Q: What does BEEF-vdW give for C14 HfMn2?
A: The spin moment of Hf is 0.06 μB and the spin moment of Mn is 1.62 μB.

In the lab, AgAsSe2 (R-3m) shows a volume of 22.54 Å³/atom (diffraction).
Task: estimate the MS2 result for AgAsSe2 [R-3m].
Answer: volume 20.8 Å³/atom

In experiments on Fe3P (I-4), a = 9.09, c = 4.446 Å (Fe3P type).
Task: estimate the r²SCAN+rVV10 result for schreibersite (Fe3P).
Answer: lattice constant a 9.085 Å and lattice constant c 4.362 Å

In the lab, NaIn(TeO3)2 (Pbca) shows a volume of 14.96 Å³/atom (298 K, diffraction).
Q: What does PBE give for NaIn(TeO3)2 [Pbca]?
A: The volume is 15.8 Å³/atom.